First-principles data

SevenNet-l3i5 (machine-learned potential) predicts that FeCdO2 (P4/mmm) (remark: without LO-TO splitting) has a highest optical phonon frequency at Γ of 483 cm⁻¹.
PBE predicts that titanium dioxide (anatase) (uniaxially strained by -0.75% along [001]) (remark: without LO-TO splitting) has a highest optical phonon frequency at Γ of 598 cm⁻¹. Experimentally, unstrained TiO2 (anatase, I41/amd) has a highest zone-centre phonon of 639 cm⁻¹ (powder, Raman).
PBEsol gives In2Al2SbAs3 (R3m) a volume of 27.1 Å^3/atom.
PBE+D3(BJ) gives Ga6In6TeS2Se9 (P31m) a cell parameter a of 6.724 angstrom, a cell length c of 16.58 angstrom, a calculated density of 5.141 g cm⁻³, an average nearest-neighbor distance of 2.553 angstrom, a shortest center-to-vertex distance in the In coordination polyhedron of 2.518 angstrom and a d_max from In to its first coordination shell of 2.796 angstrom.
PBEsol gives an isolated sheet of BiSb3Se6 (+2.25% equibiaxial in-plane strain) an ionization potential (IP) of 5.60 eV.
LDA gives Na2H2OSe (Pm) (at 4 GPa) a d_max from H to its first coordination shell of 1.502 angstrom and a (V − V0)/V0 of -12.58 %.
PBEsol gives Cs4Au6S5 (P31m) a cell parameter a of 10.26 angstrom, a cell length c of 5.334 angstrom, a calculated density of 6.402 g cm⁻³ and an average nearest-neighbor distance of 2.633 angstrom. In experiments on it, a = 10.243 Å (single crystal, single-crystal X-ray diffraction).
PBE0 predicts that In3As2Sb (P3m1) (remark: doubtful: the step to a band edge, which was taken from another method's bands, may not hold here) has a calculated minimum direct energy gap of 0.438 eV.
PBEsol gives a sheet of WMoO6 (remark: doubtful) an ionization potential (IP) of 8.65 eV.
PBEsol gives NbTi2CN2 (P3m1) a formation energy per atom of -1.45 eV atom⁻¹.
WC gives WTiS3Se (P3m1) (remark: doubtful) an electronic density of states near the Fermi level (within about 0.2 eV) of 0.205 states/eV per atom.
PBEsol gives Hf2TiN3 (P-3m1) (remark: doubtful: it includes the strain energy of another functional's geometry) a formation energy per atom of -1.94 eV atom⁻¹.
PBE+SOC gives magnesium telluride (F-43m) a calculated minimum direct energy gap of 2.062 eV. Experimentally, it has a band gap of 3.6 eV.
optB88-vdW gives PbSnTe2 (Pmma) (+1% biaxial strain in the (001) plane) a total energy per atom referenced to zero strain of 1.316 meV/atom and a mean in-plane stress σ∥ (positive = tensile) of 0.614 GPa.
MACE-MPA-0+D3(BJ) (machine-learned potential) gives H2CdO2 (P-3m1) (-1% uniaxial strain along [0001]) a lowest zone-center optical phonon frequency (negative if imaginary) of 228.7 cm⁻¹.
PBEsol gives NbTa2N3 (Imm2) (uniaxially strained by -1.5% along [010]) a volume of 10.6 Å^3/atom.